Calculated properties

Calculations on FeAl2Cl8 (space group C2/m) with r2SCAN+rVV10 yield an average volume per atom of 25.1 A^3/atom.
With r2SCAN+rVV10, we obtain for EuIn2O4 (space group Fd-3m) a B_0 of 137 GPa.
With r2SCAN+rVV10, we obtain for orthorhombic ThCs2O3 (space group #71) a calculated bandgap of 2.77 eV.
With r2SCAN+D4, we obtain for triclinic H2S3Cl3F3 (space group #1) (non-spin-polarized) an average volume per atom of 18.7 A^3/atom.
Calculations on tetragonal Cu4SrBaO4 (space group #119) with r2SCAN yield a formation energy of -1.50 eV/atom.
Calculations on tetragonal GaInMgTe4 (space group #82) with HSE06 with spin-orbit coupling yield a HSE06+SOC band gap of 2.04 eV, a HSE06 valence-band split-off energy of 0.923 eV, a HSE06 spin-splitting energy ΔE at the VBM of 1 meV, an α_R (VBM, HSE06) of 0.11 eV Å, a conduction-band-edge spin splitting calculated with HSE06 of 0.000 meV and a HSE06 Rashba coefficient α_R at the CBM of 0.08 eV Å.
Calculations on cubic TlRbF3 (space group #225) with HSE06 yield a calculated E_g (direct) of 3.59 eV.
Calculations on orthorhombic Bi2GeO5 (space group #36) with DD-r2SCANH with spin-orbit coupling yield a calculated bandgap of 4.19 eV. Experimentally, Bi2GeO5 (orthorhombic, Cmc21) has an optical gap of 3.35 eV (powder, nanostructure, from absorption edge near 370 nm, nanosheet microflowers, UV-vis diffuse reflectance).
With HSE06, we obtain for tetragonal TaLaNaKO5 (space group #129) a calculated bandgap of 5.15 eV.
With r2SCAN+U+rVV10, we obtain for Rb2AgFeCl6 (space group Fm-3m) a saturation magnetization of 0.00 T.
Calculations on BaLaCrO4 (space group Cmc21) with r2SCAN+U yield a net magnetization of 0.00 Bohr magnetons per atom.
With r2SCAN, we obtain for Tm3Pd4Ge4 (space group Immm) a formation energy of -0.95 eV/atom.
With r2SCAN+rVV10, we obtain for rhombohedral NbCr2ScS6 (space group #148) a largest atomic magnetic moment of 2.89 μ_B, a saturation magnetization of 0.48 T and a magnetic energy difference ΔE = E_other − E_FM (lowest-energy other order) of 16.1 meV per magnetic atom.
With r2SCAN, we obtain for monoclinic NbRhSr2O6 (space group #11) an average volume per atom of 12.6 A^3/atom.
Calculations on rhombohedral Rh4Y13Sb9Te4 (space group #146) (pH: 7) with a Pourbaix diagram (r2SCAN, with tabulated energies of ions and oxides) yield an energy above the Pourbaix hull at pH = 7 and E = 1.23 V of 5.30 eV/atom, an atomic fraction lost to dissolution or gas evolution at pH 7 and 1.23 V (excluding O and H) of 13 % and a Pilling–Bedworth ratio for the O-containing solids formed at pH 7 and 1.23 V of 1.2.
Calculations on ordered inverse spinel FeLi2Cl4 with r2SCAN+U yield a current spin polarization along the optimal direction of 0.0 %, a maximum altermagnetic splitting ΔE_max of 0.00 eV, an average altermagnetic spin splitting of 0.000 eV and an energy of the lowest non-altermagnetic order relative to the lowest altermagnetic order of -4.4 meV per magnetic atom.
Calculations on orthorhombic Ni5Ca2O8 (space group #71) with r2SCAN+U yield a current spin polarization along the optimal direction of 0.0 %, a maximum altermagnetic splitting ΔE_max of 0.00 eV and an average altermagnetic spin splitting of 0.000 eV.
Calculations on TlSe-type InTe with HSE06 yield a calculated E_g (direct) of 0.38 eV. In experiments on it, the band gap is 0.4 eV (tetragonal TlSe-type, 77 K, scanning tunnelling spectroscopy).
Calculations on MnGeIrO6 (space group P-421m) with r2SCAN yield an average volume per atom of 9.8 A^3/atom.
With r2SCAN+U+rVV10, we obtain for orthorhombic NaMn2O4H (space group #36) a net magnetization of 0.00 Bohr magnetons per atom.
With r2SCAN, we obtain for Pb2TiTcO6 (space group Imma) a formation energy of -1.95 eV/atom.
With PBE, we obtain for Sb2O3 (space group P42/nmc) a density ρ of 5.39 g/cm3, a decomposition energy ΔE_d (compound minus competing phases) of 43 meV per atom and a cohesive energy per atom of 4.19 eV/atom. As measured, Sb2O3 (phase not stated) has a density of 5.5 g/cm³ (specific gravity, commercial pigment or extender grade) and a cohesive energy of 4.0547 eV per atom (0 K).
Calculations on rhombohedral K3LiN4O12 (space group #160) (non-spin-polarized) with r2SCANh yield a calculated bandgap of 4.63 eV.
Calculations on Cs2CrO3 (space group C2/c) with a learned potential, harmonic, on a structure that the potential relaxed and DFT didn't yield a MLIP-predicted lowest ω_opt(Γ) (< 0 if imaginary) of 49 cm-1, a highest zone-centre mode wavenumber from an ML force field neglecting LO/TO splitting of 749 cm-1, a lowest cell-doubling zone-boundary phonon frequency (MLIP, imaginary modes shown as negative) of 21 cm-1, a MLIP minimum phonon frequency ω_min (negative if imaginary, otherwise 0) of 0 cm-1, a MLIP maximum phonon frequency of 768 cm-1 and a ⟨ω_ph⟩ (ML potential) of 275 cm-1.